DFT-PBEsol gives the (0001) facet of β-silicon nitride (P6_3/m) (4.4 Å thick film) an electron affinity of 4.64 eV. In the lab, Si3N4 (amorphous) shows an electron affinity of 2.1 eV.
DFT (LDA) gives the (11-20) facet of SnSi3 (R3m) (8.1 Å film with H-terminated surfaces) an electron affinity of 3.74 eV.
r²SCAN+rVV10 gives the (110) facet of chalcopyrite magnesium silicon arsenide (I-42d) (4.2 Å thick film) an electron affinity of 4.23 eV.
r²SCAN0 predicts that the (11-20) facet of ScAlO3 (scandium aluminate) (R3c) (7.7 Å thick film) has an electron affinity of 1.82 eV.
DFT (LDA) predicts that a two-dimensional structure of SbInSeTe2 (remark: doubtful) has an electron affinity of 4.55 eV.
hybrid DFT (HSE06) gives the (11-20) facet of ZrSiC2 (R3m) (8.2 Å thick film) an electron affinity of 2.62 eV.
HSE06@PBE gives a sheet of γ-InSe (R3m) (3 layers) an electron affinity of 4.50 eV. As measured, InSe (layered, R3m) has an electron affinity of 4.45 eV (few layers).
DFT-PBE predicts that the (001) facet of Ge2Si3 (C2/m) (10.6 Å film with H-terminated surfaces) has an electron affinity of 3.66 eV.
DFT-PBEsol gives a two-dimensional structure of alpha-germanium selenide (Pnma) (layer number N = 1) an electron affinity of 3.47 eV. Experiment gives GeSe (Pnma) an electron affinity of 4.27 eV (ionisation energy less the band gap).
DFT (LDA) gives a two-dimensional structure of SnSSe (P6_3mc) (layer number N = 1) (remark: doubtful) an electron affinity of 5.58 eV.
DFT-PBEsol gives the (11-20) surface of ZnGaPS (R3m) (7.6 Å film) an electron affinity of 3.78 eV.
DFT (r2SCAN) gives the (100) facet of TiWO4 (Imm2) (6.0 Å thick film) an electron affinity of 3.88 eV.
PBE+D3(BJ) predicts that a two-dimensional structure of CuInTe2 (copper indium telluride) (P-4m2) (thickness of 2 layers) has an electron affinity of 3.97 eV.
DFT (LDA) predicts that the (110) surface of chalcopyrite CuInSe2 (I-42d) (8.2 Å film) has an electron affinity of 4.60 eV. Experimentally, CuInSe2 (I-42d) has an electron affinity of 4.58 eV.
DFT (r2SCAN) predicts that the (0001) facet of hexagonal sodium phosphide (13.2 Å thick film) has an electron affinity of 1.77 eV.
PBEsol+D3(BJ) gives the (11-20) facet of In2PAs (R3m) (4.3 Å thick film) an electron affinity of 3.63 eV.
DFT (r2SCAN) predicts that the (110) facet of CaHF (calcium hydride fluoride) (F-43m) (11.6 Å thick film) has an electron affinity of 0.56 eV.
DFT-PBEsol predicts that the (100) surface of Sc3In2N5 (C2/m) (14.0 Å film) has an electron affinity of 3.59 eV.
DFT-PBEsol predicts that the (11-20) facet of ScInO3 (R3c) (5.4 Å thick film) has an electron affinity of 3.81 eV.
PBE+D3(BJ) predicts that a two-dimensional structure of MoW3S8 (Cm) (layer number N = 1) has an electron affinity of 3.86 eV.
hybrid DFT (HSE06) predicts that the (100) facet of tetragonal strontium titanate (I4/mcm) (8.2 Å thick film) has an electron affinity of 3.16 eV. As measured, SrTiO3 (Pm-3m) has an electron affinity of 3.9 eV.
PBE0@PBE gives the (010) facet of LaYO3 (lanthanum yttrium oxide) (P2_1/m) (7.6 Å thick film) an electron affinity of 0.82 eV.
DFT-PBEsol gives the (11-20) facet of Zn5S3Se2 (R3m) (3.9 Å thick film) an electron affinity of 3.20 eV.
DFT (r2SCAN) gives a sheet of TiSnS4 (P2/m) (2 layers) an electron affinity of 6.54 eV.